[HSE12] La₂SnN₂Se₂ [I4/mmm, No. 139]: calculated minimum direct band gap = 1.536 eV
[HSE06] CuInSnTeSe3 [P1], -1.2% uniaxial strain along [010]: calculated minimum direct band gap = 1.226 eV, strain energy per atom = 0.375 meV per atom, uniaxial stress (tension positive) = -0.373 GPa
[r2SCAN] gurimite (Ba₃V₂O₈), -0.5% strain applied along the [1-100] axis: calculated minimum direct band gap = 4.313 eV; vs expt.: unstrained Ba3V2O8 (R-3m): optical gap = 3.57 eV (powder, diffuse reflectance edge)
[SOGGA11] MgHgSi₂P₄ [I-4, No. 82]: calculated minimum direct band gap = 1.199 eV
[DD-RSH-CAM] CaPdSe₂O₆ [C2/c, No. 15]: calculated minimum direct band gap = 5.395 eV
[DD-RSH-CAM] Sr3MgFe2O9 [P-3m1]: calculated minimum direct band gap = 1.248 eV, maximum atom-resolved spin moment = 3.649 Bohr magnetons
[SG4] Pb₄Sn₃S₆Se [Cm, No. 8], +1% strain applied along the [010] axis (remark: doubtful: the k-points may have missed a band edge, or a crossing of bands): calculated minimum direct band gap = 0.363 eV
[HSE06] alpha-PbO [P4/nmm]: calculated minimum direct band gap = 3.268 eV; vs expt.: smallest direct gap = 2.84 eV (300 K, optical absorption)
[PBEsol] Pb2SnSeTe2 [Immm] (remark: doubtful: the gap is so narrow that the bands may be crossed or inverted): calculated minimum direct band gap = 0.138 eV
[r2SCAN] Ga₃Al₃P₄Sb₂ [P3m1, No. 156], at the lattice parameters of Ga₃Al₃P₄As₂: calculated minimum direct band gap = 0.436 eV
[DD-r2SCANH] C₄H₆N₄O₃S₂ [P-1, No. 2], at 4 GPa: calculated minimum direct band gap = 5.628 eV
[N12] Rb₂CuAgHfTe₄ [C222, No. 21]: calculated minimum direct band gap = 1.699 eV